First-principles data

| Crystal | Space group | Functional | Result | lab value |
|---|---|---|---|---|
| B1 Ni6 Zn2 | Fm-3m | DFT-r2SCAN | elastic constant (C11) 260 GPa; elastic constant (C12) 166 GPa; elastic constant (C44) 78.6 GPa | - |
| Al1 Rh1 V6 | Pm-3 | DFT-r2SCAN | elastic constant (C11) 357 GPa; elastic constant (C12) 127 GPa; elastic constant (C44) 79.0 GPa | - |
| O12 P4 Ti1 | C2/c | DFT-r2SCAN | elastic constant (C11) 108 GPa; elastic constant (C12) 19.8 GPa; elastic constant (C13) 2.6 GPa; elastic constant (C22) 69.7 GPa; elastic constant (C23) 6.3 GPa; elastic constant (C33) 51.0 GPa | - |
| Mn3 Zn5 | Cmmm | DFT-r2SCAN | elastic constant (C11) 128 GPa; elastic constant (C12) 55.5 GPa; elastic constant (C13) 95.7 GPa; elastic constant (C22) 149 GPa; elastic constant (C23) 69.1 GPa; elastic constant (C33) 106 GPa | - |
| La5Se5S | C2/m | r²SCAN+rVV10 | elastic constant (C46) -0.7 GPa | - |
| C24H20Br2N2O4 | P-1 | r²SCAN+rVV10 | elastic constant (C44) 7.1 GPa; elastic constant (C55) 10.7 GPa; elastic constant (C66) 6.5 GPa; elastic constant (C14) -0.4 GPa; elastic constant (C15) 2.7 GPa; elastic constant (C16) -0.4 GPa | - |
| Np1 O1 S1 | P4/nmm | DFT-r2SCAN | elastic constant (C11) 248 GPa; elastic constant (C12) 81.1 GPa; elastic constant (C13) 96.3 GPa; elastic constant (C33) 197 GPa; elastic constant (C44) 68.6 GPa; elastic constant (C66) 78.9 GPa | - |
| Cr1 F6 Mn1 Sb1 | C2/c | r²SCAN+U | elastic constant (C44) 30.7 GPa; elastic constant (C55) 12.5 GPa; elastic constant (C66) 6.8 GPa; elastic constant (C15) 3.2 GPa; elastic constant (C25) 8.9 GPa; elastic constant (C35) 10.9 GPa | - |
| Y7Au2Se2 | Imm2 | DFT-r2SCAN | elastic constant (C44) 28.3 GPa; elastic constant (C55) 38.4 GPa; elastic constant (C66) 48.2 GPa | - |
| Al1 Bi1 Se2 | C2/c | r²SCAN+rVV10 | elastic constant (C46) -7.2 GPa | - |
| Ca2 Cr1 O6 Ta1 | P2_1/c | r²SCAN+U | elastic constant (C46) -0.4 GPa | - |
| Ni | - | DFT-r2SCAN | elastic constant (C11) 314 GPa; elastic constant (C12) 173 GPa; elastic constant (C44) 148 GPa | C11 250 GPa (rounded values), C12 150 GPa (10 MHz pulse-echo), C44 125 GPa (single crystal, 300 K) |